Pb substituting for Al (next to 6 Al, 3 Hf and 3 Nb) in Hf3NbAl2C2 [P3m1] (1 in 8) was studied in PBEsol, where its density of states within about 0.4 eV of the Fermi level equals 0.322 states/eV per atom.
A neutral Ru vacancy (next to 4 Al, 2 Nb and 2 Ti) in TiNb2Ru6Al3 [I4/mmm] (24-atom cell) was studied in GAM, where its density of states within about 0.4 eV of the Fermi level equals 0.393 states/eV per atom.
Ni substituting for Ir in LaTa2Ir2 [I4/mmm] (5.56% Ni) was studied in OFR2, where its density of states within about 0.4 eV of the Fermi level equals 0.636 states/eV per atom.
Na2NbF6 [P42/mnm] was studied in PBEsol, where its density of states within about 0.4 eV of the Fermi level equals 0.923 states/eV per atom.
C15 Co2Ti [Fd-3m, no. 227] was studied in LDA, where its density of states within about 0.4 eV of the Fermi level equals 1.345 states/eV per atom.
An Au-on-Fe substitution (12-fold site) in ε-Al8Fe5 (1 out of 10) was studied in r²SCAN, where its density of states within about 0.4 eV of the Fermi level equals 0.400 states/eV per atom, its spin polarisation near the Fermi level equals -28.78 %, its net spin moment of the cell equals 15.27 μB and its largest spin moment on one atom equals 2.356 μB.
Within HSE12s, a Cd-on-Nb substitution (8-fold site) in hexagonal pentaniobium trisilicide (Nb5Si3) [P6_3/mcm, no. 193] (1 out of 20) is found to have a density of states within about 0.4 eV of the Fermi level of 0.495 states/eV per atom.
Within rMS-RPBEl, Cr substituting for W in WV2O6 [P42/mnm] (1 in 4) is found to have a density of states within about 0.4 eV of the Fermi level of 0.314 states/eV per atom, a spin polarisation near the Fermi level of 97.93 %, a net spin moment of the cell of 16 μB and a largest spin moment on one atom of 2.776 μB.
A La-on-Sc substitution (site 1 of 2) in hexagonal SnInSc4C2 [P-6m2, no. 187] (1 out of 16) was studied in r²SCAN, where its density of states within about 0.4 eV of the Fermi level equals 0.392 states/eV per atom.
An Ag-on-Cu substitution (next to 4 Cu, 4 Mg and 4 Pd) in orthorhombic Cu3Pd3Mg2 [Pmmm, no. 47] (1 out of 12) was studied in LDA, where its density of states within about 0.4 eV of the Fermi level equals 0.251 states/eV per atom.
Within PBEsol, a Pd-on-Sn substitution in tetragonal SnIn2AgAu2 [P-4m2, no. 115] (1 out of 4) is found to have a density of states within about 0.4 eV of the Fermi level of 0.375 states/eV per atom.
Experiment gives FeAl (Pm-3m) an ordered moment of 0 μB (for Fe). Within r²SCAN, orthorhombic iron monoaluminide (FeAl) [Imma, no. 74] is found to have a density of states within about 0.4 eV of the Fermi level of 0.613 states/eV per atom, a spin polarisation near the Fermi level of -54.39 % and a largest spin moment on one atom of 2.275 μB.